Calculated properties

Task: estimate the DFT (PBE) result for the (112̄0) trigonal ordered In₀.₅Al₀.₅P₀.₅As₀.₅ surface (space group No. 156) (6.2 Å thick film).
Answer: electron affinity 4.41 eV

Task: estimate the DFT (PBE) result for a (001) surface slab of TaC (≈11 Å thick, Ta → Zr substitution at the outermost Ta sites).
Answer: density of states within about 0.2 eV of the Fermi level 0.335 states/eV per atom

Task: estimate the DFT (PBEsol) result for the (11-20) surface of Pb2SnSe3 (space group P-3m1) (4.3 Å film).
Answer: electron affinity 3.40 eV

Task: estimate the DFT (PBE) result for the (110) beta1-NiZn surface (9.6 Å thick film).
Answer: surface energy 1.57 J/m²

Q: What does GFN1-xTB (tight binding) give for Ga3AlN4 (space group Pmc21)?
A: The volume is 12.8 Å³ per atom.

Q: What does DFT (PBEsol) give for the (112̄0) trigonal Mg₃STe₂ surface (space group No. 156) (8.7 Å thick film)?
A: The electron affinity is 3.41 eV.

Task: estimate the PBE+D3(BJ) result for a nanosheet of monoclinic VSnSe₄ (space group No. 12) (1L nanosheet).
Answer: density of states within about 0.2 eV of the Fermi level 0.498 states/eV per atom, spin polarisation near the Fermi level 60.64 % and largest spin moment on one atom 0.976 μB

Q: What does DFT (PBEsol) give for tetragonal LiCu₂VS₄ (space group No. 111) (remark: doubtful)?
A: The mean electron mass is 2.83 electron masses.

Q: What does DFT (PBEsol) give for GaAl3As2Sb2 (space group Pm)?
A: The mean electron mass is 0.09 electron masses.

Q: What does DFT-LDA give for hexagonal SnMoSe₄ (space group No. 187)?
A: The density of states within about 0.4 eV of the Fermi level is 0.329 states/eV per atom.

Measurements on undoped BN (P-6m2) find an optical gap of 6.04 eV (deep-UV cryogenic micro-photoluminescence of the exciton).
Q: What does PBE0 give for the Hᵢ[0] defect in hexagonal BN (space group No. 187) (periodic cell with 36 atoms)?
A: The calculated widest gap near the Fermi level is 4.889 eV and the calculated gap between filled and empty levels is 0.000 eV.

Task: estimate the DFT (PBEsol) result for the (100) tetragonal Ga₃SbS₄ surface (space group No. 139) (13.5 Å thick film).
Answer: density of states within about 0.2 eV of the Fermi level 0.370 states/eV per atom

Task: estimate the vdW-DF result for the (001) surface of rock-salt ZrN (space group Fm-3m) (13.8 Å film) (remark: doubtful: it includes the strain energy of another functional's geometry).
Answer: surface energy 1.44 J/m²

Task: estimate the DFT (PBEsol) result for the As_In[0] defect (next to 4 Sb) in trigonal In₂AlSb₂As (space group No. 156) (periodic cell with 24 atoms).
Answer: mean outward shift of the defect site's first shell of neighbours -0.009 Å and largest shift of a host atom 0.029 Å

Q: What does DFT (PBE) give for the (010) orthorhombic ordered PdSi₀.₅Ge₀.₅ surface (space group No. 26) (6.2 Å thick film)?
A: The work function is 4.25 eV.

Q: What does r2SCAN meta-GGA give for the V_Nb[0] defect in rhombohedral HfNbC₂ (space group No. 166) (periodic cell with 28 atoms)?
A: The mean outward shift of the defect site's first shell of neighbours is 0.099 Å and the largest shift of a host atom is 0.112 Å.